DFT results

* Zr8Zn3CdO2 [P1]: r2SCAN+D3(BJ)-ATM (remark: doubtful: it includes the strain energy of another functional's geometry) energy of mixing from Zr4Zn2O and Zr4Cd2O in the C2/m structure 13.81 meV/atom
* anti-K2NiF4-type K4OBr2, Br-site S, 1 in 10: r2SCAN meta-GGA lattice constant a 5.101 Å, lattice constant c 16.50 Å, mean distance from the doped site to its 9 nearest neighbours 3.295 Å, change in volume per atom -1.717 %
* Sr2V2O7 (strontium pyrovanadate) [C2/m], (110) surface, 17.6 Å film: HISS+SOC computed smallest direct gap 5.699 eV; vs experiment: bulk Sr2V2O7 (P-1): band gap 2.97 eV (powder, UV-visible absorption edge)
* TaCrAlC (tantalum chromium aluminum carbide) [P-6m2], (11-20) surface, 4.5 Å film: r2SCAN meta-GGA (remark: doubtful: the cell's symmetry or starting geometry may have kept it from a lower structure) surface energy 2.70 J/m²
* Ti8AlC4 [I4/m], neutral Ti vacancy (site 2 of 2), 26-atom cell: DFT (PBEsol) density of states within about 0.4 eV of the Fermi level 0.671 states/eV per atom
* Mn2Pd4SnSb (manganese palladium tin antimonide) [R-3m], Mn-site Cr, 1 in 8: r2SCAN meta-GGA lattice constant a 4.533 Å, lattice constant c 22.21 Å, mean distance from the doped site to its 8 nearest neighbours 2.827 Å, change in volume per atom -0.041 %
* Mn2ZrWO8 (manganese zirconium tungsten oxide) [Cmmm]: PBEsol+SOC (remark: not the ground state) largest spin moment on one atom 3.611 μB, largest orbital moment on one atom, in size 0.033 μB
* Fe4Pd4Ni [I4/mmm], (001) surface, 7.2 Å film: HSE06 hybrid DFT magnetic moment 1.70 μB per atom